First-principles data

TASK gives CrGa (I-4m2) a calculated band gap of 0.0 eV. As measured, TaC (Fm-3m) has a formation enthalpy of -35 kcal/mol, or -0.759 eV/atom (298 K). HSE predicts that TaC (F-43m) has a heat of formation of -0.2 eV per atom. r²SCAN predicts that VCoSi (Pnma) ([100]–[010] shear strain: +3.6%) has a ⟨d_NN⟩ of 2.293 Å, a minimum distance from V to its nearest neighbors of 2.452 Å and a longest V–neighbour distance in the first coordination sphere of 3.124 Å. r²SCAN gives LiHf2Cl6 (P-31m) a heat of formation of -1.8 eV per atom. In experiments on unstrained CsPbCl3 (Pm-3m), the volume is 35.22 Å³/atom (diffraction). CHGNet 0.3.0 (machine-learned potential) predicts that cubic CsPbCl3 (-1% (001) biaxial strain) has a V/N of 37 Å3/atom. GGA-PBEsol gives NaLiZnTe2 (I-4m2) a V/N of 26 Å3/atom. MACE-MPA-0 (machine-learned potential) gives SrZn2Ga2 (P4/nmm) (remark: without LO-TO splitting) a highest Γ-point phonon frequency of 173 cm-1. r²SCAN predicts that SbAlPAs (Pmm2) has a near-Fermi-level density of states (DOS, window half-width ≈ 0.2 eV) of 0.223 states/eV per atom. HSE gives Mg2Cd3S3Se2 (R3m) a heat of formation of -1.0 eV per atom. When HgTe (F-43m) is measured, the shear modulus is 14.6 GPa (290 K, Hill average from single-crystal stiffnesses) and the Young's modulus is 39.4 GPa (290 K, Hill average from single-crystal stiffnesses). PET-OMat-S (machine-learned potential) predicts that wurtzite HgTe (P63mc) has a shear modulus (VRH average) of 13.26 GPa, a VRH-averaged elastic modulus E of 34.90 GPa, an elastic stiffness coefficient c11 of 50.71 GPa, an elastic stiffness coefficient c12 of 26.10 GPa, an elastic stiffness coefficient c13 of 18.06 GPa and an elastic stiffness coefficient c33 of 59.48 GPa. TASK gives CsCrSb2S7 (C2) (ferromagnetic alignment) a magnetic moment of 0.3 μ_B/atom. r²SCAN predicts that ScAu2O4 (I41/a) (remark: doubtful: a missing or small moment may come from starting with too little spin, or none) has a near-Fermi-level density of states (DOS, window half-width ≈ 0.4 eV) of 0.519 states/eV per atom. GGA-PBEsol predicts that NbNi4Co (F-43m) has a near-Fermi-level density of states (DOS, window half-width ≈ 0.2 eV) of 0.863 states/eV per atom, a spin polarization near the Fermi level of -38.91 %, a shear modulus (VRH average) of 121.1 GPa, a VRH-averaged elastic modulus E of 310.0 GPa, an elastic stiffness coefficient c11 of 377.8 GPa and an elastic stiffness coefficient c12 of 163.4 GPa. HSE06+D3 gives C28F14S2 (P-1) (remark: doubtful) an electron effective mass m* of 6.99 m_e. GGA-PBEsol predicts that rhombohedral double perovskite Ba2BiTaO6 (under uniaxial strain of -0.8% in the [11-20] direction) (remark: doubtful: the cells may differ in a second way, such as a distortion that only some of them made, so their differences needn't come from the stated change) has a cell parameter along the c axis of 14.68 Å, a calculated density of 8.121 g/cm^3, a ⟨d_NN⟩ of 2.161 Å, a minimum distance from Ta to its nearest neighbors of 1.995 Å, a longest Ta–neighbour distance in the first coordination sphere of 1.997 Å and an average strain perpendicular to the loading direction of 0.434 %. SCAN+rVV10 predicts that BaSbO3 (C2/m) (remark: doubtful) has an electron effective mass m* of 0.28 m_e.